## AgReO4 (I41/a)
an optimally tuned hybrid (PBE-based, with a spin-orbit correction) results
calculated E<sub>g</sub>^dir − E<sub>g</sub> (optimally tuned hybrid): 0.13 eV

## FeO (Pnma)
r2SCAN+rVV10 results
magnetic moment: 0.0 μB per atom

## Fe<sub>2</sub>CrGe<sub>3</sub> (No. 65)
DFT-r2SCAN results
magnetic moment: 1.0 μB per atom

## HgAgTlSe<sub>3</sub> (No. 8)
r2SCAN+rVV10 results
density: 7.20 g cm⁻³
energy relative to competing phases: 34 meV per atom
crystal binding energy relative to isolated atoms: 2.61 eV/atom
total density of states (TDOS) at E<sub>F</sub>: 0.02 per eV per atom

## cesium chromium trichloride (No. 221)
r2SCAN+rVV10 results
density: 3.86 g cm⁻³
crystal binding energy relative to isolated atoms: 3.58 eV/atom
total density of states (TDOS) at E<sub>F</sub>: 0.179 per eV per atom

## rhombohedral ThTi2H6 (R-3m, no. 166)
DFT-PBEsol results
magnetic moment: 0.0 μB per atom

## dolomite (calcium magnesium carbonate)
DFT-HSE06 results
magnetic moment: 0.0 μB per atom

## Co<sub>2</sub>ThGe<sub>2</sub> (No. 139), no spin
DFT-r2SCAN results
density: 10.00 g cm⁻³
crystal binding energy relative to isolated atoms: 5.13 eV/atom
total density of states (TDOS) at E<sub>F</sub>: 1.015 per eV per atom

## SrCs<sub>2</sub>H<sub>4</sub> (No. 139), start: HSE06
G₀W₀@HSE06 results
lowest direct QP gap from one-shot GW starting from HSE06: 5.60 eV
difference between the lowest direct and fundamental band gaps (E<sub>dir</sub> − E<sub>g</sub>) from G₀W₀ on top of HSE06: 0.00 eV

## Ni3Ti-type Pt<sub>3</sub>Ti
DFT-PBE results
atomic volume: 15 Å³/atom
experiment: Pt3Ti (P-3m1): volume = 14.61 Å³/atom (diffraction)

## Be<sub>2</sub>Os (No. 227)
DFT-r2SCAN results
density: 12.06 g cm⁻³
energy relative to competing phases: 38 meV per atom
crystal binding energy relative to isolated atoms: 5.53 eV/atom
total density of states (TDOS) at E<sub>F</sub>: 0.47 per eV per atom

## hexagonal Laves phase Ir<sub>2</sub>Mg
DFT-PBE results
atomic volume: 17 Å³/atom
experiment: volume = 16.17 Å³/atom (diffraction)

## HfHgO<sub>3</sub> (No. 167), compare: mixture
DFT-PBE results
band-gap energy calculated with the Perdew–Burke–Ernzerhof functional: 1.37 eV

## PaOF<sub>3</sub> (No. 15)
DFT-r2SCAN results
atomic volume: 15 Å³/atom

## KCrTe (P4/nmm)
r2SCAN+rVV10 results
magnetic moment: 0.0 μB per atom

## Au<sub>3</sub>RbS<sub>2</sub> (No. 164)
DFT-HSE06 results
calculated band gap E<sub>g</sub>: 2.9 eV

## NaSc2I6 (P312)
r2SCAN+rVV10 results
magnetic moment: 0.0 μB per atom

## Be2(BO3)F (R-3c)
DFT-r2SCAN results
bulk modulus: 132 GPa

## thallium indium ditelluride (No. 122)
DFT-HSE06 results
calculated minimum direct band gap: 2.26 eV

## Ba(OH)2 (Cc)
r2SCAN+rVV10 results
formation energy from the elements: -2.0 eV/atom
experiment: Ba(OH)2 (phase not stated): formation enthalpy = -944.7 kJ/mol, or -1.958 eV/atom (298 K)

## Ba2SrCl6 (Immm)
r2SCAN+rVV10 results
formation energy from the elements: -3.0 eV/atom

## Ba<sub>2</sub>AgO<sub>4</sub> (No. 139)
DFT-r2SCAN results
O p contribution to the DOS at the Fermi level: 67 %

## Ni<sub>3</sub>CoMg<sub>2</sub> (No. 194)
DFT-PBE results
maximum magnetic moment on an individual atom: 1.29 μ_B
saturation magnetization: 0.29 T
absolute value of the spin polarization at E<sub>F</sub>: 34 %
FM stabilisation energy against the most favourable competing order: 20 meV per magnetic atom

## VTa<sub>2</sub>O<sub>6</sub> (No. 58)
DFT-r2SCAN results
atomic volume: 12 Å³/atom
experiment: VTa2O6 (P42/mnm): volume = 11.05 Å³/atom (diffraction)